orthorhombic RuTiGe$_{2}$O$_{8}$ [Imm2, orthorhombic] by SevenNet-0 (machine-learned potential) => transverse speed of sound in a polycrystal 3.978 km/s, elastic Debye temperature 607.4 K
clinopyroxene magnesium metagermanate(001) slab [C2/c, monoclinic], 10.3 Å slab by HSE06@PBE => electron affinity 4.12 eV
titanium disilicide (TiSi$_{2}$), (001)-oriented film, thickness of about 11 Å, with substitution of the outermost Ti by Ni by DFT-PBE => work function 4.36 eV
hexagonal lanthanum(III) oxide [P-3m1, trigonal] by DFT-PBE => volume 16.6 Å³/atom [experiment: La2O3 (Ia-3): volume 18.62 Å³/atom (diffraction)]
cubic Ba$_{2}$ZrSnO$_{6}$ (barium zirconium tin oxide) [Fm-3m, cubic] by SCAN => electron effective mass 0.45 m_e
antimony tritelluride (Sb$_{2}$Te$_{3}$), two-dimensional structure, biaxially strained in-plane by -2% by r2SCAN+D3(BJ) => ionization potential 4.93 eV
tetragonal Sr$_{16}$H$_{16}$Br$_{15}$Cl [I4mm, tetragonal] by PBE+D3 => calculated widest gap near the Fermi level 3.787 eV, calculated gap between filled and empty levels 3.787 eV
rhombohedral KCu$_{3}$O$_{2}$ (potassium copper oxide) [R-3m, rhombohedral] by DFT-PBE => calculated band gap 1.27 eV
Ga$_{2}$In$_{2}$TeSe$_{3}$, two-dimensional structure by DFT-HSE06 (remark: doubtful) => ionization potential 6.05 eV
orthorhombic TiSiGe [F222, orthorhombic] by DFT-PBE => density of states within about 0.4 eV of the Fermi level 0.366 states/eV per atom
cubic iron monoaluminide (FeAl) [Pm-3m, cubic], (110) slab, 6.2 Å slab by DFT (LDA) => magnetic moment 0.69 μB/atom
triclinic HfTiW$_{2}$O$_{8}$ (hafnium titanium tungsten oxide) [P1, triclinic] by DFT-r2SCAN => density of states within about 0.4 eV of the Fermi level 0.436 states/eV per atom, energy of mixing from HfWO4 and TiWO4 in the Pc structure 2.966 meV/atom